At the mBJ level, scheelite RbReO4 shows a calculated smallest direct gap of 5.216 eV.
At the HSE level, baddeleyite-type TiO2 in P21/c shows a calculated smallest direct gap of 3.950 eV. In the lab, TiO2 (anatase, I41/amd) shows a smallest direct gap of 3.5 eV.
At the GGA-PBE level, B2 RbBr shows a calculated smallest direct gap of 4.375 eV. When RbBr (rocksalt, Fm-3m) is measured, the band gap is 7.4 eV.
At the HSE06@PBE level, Cd4SnSiO8 in I-4 (-0.75% uniaxial strain along [001]) shows a calculated smallest direct gap of 2.473 eV.
At the HSE level, ordered Cd0.5Zn0.5O in P3m1 (-1% uniaxial strain along [0001]) shows a calculated smallest direct gap of 1.253 eV.
According to HSE, HfZrTi2O8 in P422 has a calculated smallest direct gap of 4.714 eV.
According to GW (G₀W₀@PBE), InPS4 in I-4 has a calculated smallest direct gap of 3.775 eV. Measurements on it find a band gap of 3.44 eV.
At the HSE level, MgGeN2 in R3m (at 5 GPa) shows a calculated smallest direct gap of 1.556 eV. Measurements on MgGeN2 (Pna21) find a band gap of 4.28 eV (film, optical transmittance).
At the GW (G₀W₀@PBE) level, SrTiO3 in Amm2 shows a calculated smallest direct gap of 3.986 eV. In the lab, SrTiO3 (Pm-3m) shows a smallest direct gap of 3.85 eV (spectroscopic ellipsometry at room temperature).
At the DFT-LDA level, HfZrO4 in Cmmm (at 4 GPa) shows a calculated smallest direct gap of 3.720 eV.
According to AM05, alpha-CdSO4 in Pmn21 has a calculated smallest direct gap of 3.134 eV.
According to PBE0@PBE, SrBaHf2O6 in P4/mmm has a calculated smallest direct gap of 6.384 eV.
At the DFT-LDA level, 2H-GaSb (at 2 GPa) shows a calculated smallest direct gap of 0.171 eV. Experiment gives GaSb (P63mc) a band gap of 0.84 eV (nanostructure, monochromated valence EELS onset).
According to HSE, Pb2SnTiO6 in P4mm has a calculated smallest direct gap of 3.503 eV.
At the HSE06@PBE level, SnCN2H5Br3 in Amm2 (on the lattice of SnCN2H5I3) shows a calculated smallest direct gap of 2.450 eV.
At the GGA-PBEsol level, Cd4Pb2SeS5 in P3m1 shows a calculated smallest direct gap of 1.117 eV.
According to HSE06@PBE, a sheet of ordered W0.5Mo0.5S2 (+0.8% uniaxial strain along a shortest lattice vector) has a calculated smallest direct gap of 2.359 eV.
According to HSE, Ta3VO10 in Pm (+2% uniaxial strain along [100]) has a calculated smallest direct gap of 3.122 eV.
According to HSE06@PBE, antifluorite Li2Te (at 1 GPa) has a calculated smallest direct gap of 4.090 eV.
At the r²SCAN0 level, ScGa2BN4 in Pm shows a calculated smallest direct gap of 4.642 eV.
According to HSE, ScBiO3 in R3c has a calculated smallest direct gap of 4.362 eV.
According to GW (G₀W₀@PBE), BaTiO3 in Amm2 has a calculated smallest direct gap of 4.512 eV. As measured, BaTiO3 (tetragonal, P4mm) has a smallest direct gap of 3.05 eV (single crystal, 298 K, from k^2 extrapolation, optical absorption edge).
At the GGA-PBEsol level, cubic LaAlO3 in Pm-3m (-1.5% uniaxial strain along [111]) shows a calculated smallest direct gap of 3.413 eV. As measured, unstrained LaAlO3 (R-3c) has a band gap of 5.6 eV (single crystal, optical measurement).
At the DFT-LDA level, Sb2SeTe2 in R3m (+0.8% biaxial strain in the (0001) plane) shows a calculated smallest direct gap of 0.168 eV. In experiments on unstrained Sb2SeTe2 (R-3m), the band gap is 0.34 eV (296 K, optical transmission).